Q: What does SevenNet-l3i5 (machine-learned potential) give for monoclinic Rb₄ZnHgCl₈ (Pm) (remark: without LO-TO splitting)?
A: The highest-frequency Γ mode without LO–TO splitting is 271 cm-1.

Task: estimate the PET-OMat-S (machine-learned potential) result for cubic Ca₆BiSbN₂ (Fm-3m) (remark: without LO-TO splitting).
Answer: highest-frequency Γ mode without LO–TO splitting 404 cm-1

Task: estimate the PBEsol result for rhombohedral CdZnSeTe (R3m) (remark: without LO-TO splitting).
Answer: highest-frequency Γ mode without LO–TO splitting 207 cm-1

Task: estimate the PBEsol result for VWN2 (Pmm2) (remark: without LO-TO splitting).
Answer: highest-frequency Γ mode without LO–TO splitting 650 cm-1

Q: What does PBE+D3(BJ) give for hexagonal WMoS₂Se₂ (P-6m2) (uniaxial [1-100] strain of -1%) (remark: without LO-TO splitting)?
A: The highest-frequency Γ mode without LO–TO splitting is 426 cm-1.

Task: estimate the PBE result for rutile-type SiO₂ (uniaxial [110] strain of +2.4%) (remark: without LO-TO splitting).
Answer: highest-frequency Γ mode without LO–TO splitting 885 cm-1
When unstrained SiO2 (rutile (stishovite), P42/mnm) is measured, the highest zone-centre phonon is 967 cm⁻¹ (Raman scattering).

Q: What does PET-OMat-S (machine-learned potential) give for monoclinic Ga₃AlAs₃Sb (Pm) (remark: without LO-TO splitting)?
A: The highest-frequency Γ mode without LO–TO splitting is 340 cm-1.

Q: What does PET-OMat-S (machine-learned potential) give for trigonal CuSbTe₂ (P3m1) (remark: without LO-TO splitting)?
A: The highest-frequency Γ mode without LO–TO splitting is 179 cm-1.

Task: estimate the MACE-MPA-0 (machine-learned potential) result for B4 MgO (biaxially strained by +1.5% in the (11-20) plane) (remark: without LO-TO splitting).
Answer: highest-frequency Γ mode without LO–TO splitting 505 cm-1
In experiments on unstrained MgO (rocksalt, Fm-3m), the highest zone-centre phonon is 401 cm⁻¹ (powder, IR absorption).

Q: What does PET-MAD-S 1.6 (machine-learned potential) give for trigonal HfSi₄C₅ (P3m1) (remark: without LO-TO splitting)?
A: The highest-frequency Γ mode without LO–TO splitting is 895 cm-1.

Q: What does PBEsol+D3(BJ) give for cubic CdSe (F-43m) (remark: without LO-TO splitting)?
A: The highest-frequency Γ mode without LO–TO splitting is 187 cm-1.
When CdSe (F-43m) is measured, the zone-centre TO phonon is 169 cm⁻¹ (zincblende, 300 K).

Q: What does PBE give for tetragonal Ca₂ZnN₂ (I4/mmm) (remark: without LO-TO splitting)?
A: The highest-frequency Γ mode without LO–TO splitting is 657 cm-1.